Q: What does PET-MAD-S 1.6 (machine-learned potential) give for Zr2SiGeO8 in I-4?
A: The V/N is 10.2 A^3/atom.

Q: What does r2SCAN+D3(BJ) give for GeO2 in P63/mmc?
A: The V/N is 20.6 A^3/atom.
As measured, GeO2 (P42/mnm) has a volume of 9.22 Å³/atom (diffraction).

Q: What does DFT (r2SCAN) give for Zr substituting for Nb in NbSi2 in P3112 (1 in 9)?
A: The density of states within about 0.4 eV of the Fermi energy is 0.283 states/eV per atom.

Q: What does DFT (PBEsol) give for the Ti-Ga-Al compound Ti2GaAl in P4/mmm?
A: The density of states within about 0.2 eV of the Fermi energy is 0.819 states/eV per atom.

Q: What does WC give for a film, in (110) orientation, of Au-In compound AuIn2 (about 9 Å thick, with Li for the outermost Au)?
A: The E_vac − EF is 3.69 eV.

Q: What does DFT (PBEsol) give for LiGaS2 (lithium gallium sulfide) in Pmn2_1?
A: The bulk modulus B is 43 GPa.

Task: estimate the PET-OMAD-S (machine-learned potential) result for MgPb4SnSe4S2 in P2/m.
Answer: bulk modulus B 52 GPa

Task: estimate the DFT (PBEsol) result for the scandium aluminum indium nitride Sc4AlInN6 in Cm.
Answer: crystallographic density Dx 5.114 g/cm³, avg. NN distance rNN 2.183 Å, unit-cell parameter a 16.30 Å, length of lattice vector b 3.141 Å, unit-cell edge length c 5.451 Å and β angle of the conventional unit cell 109.2 °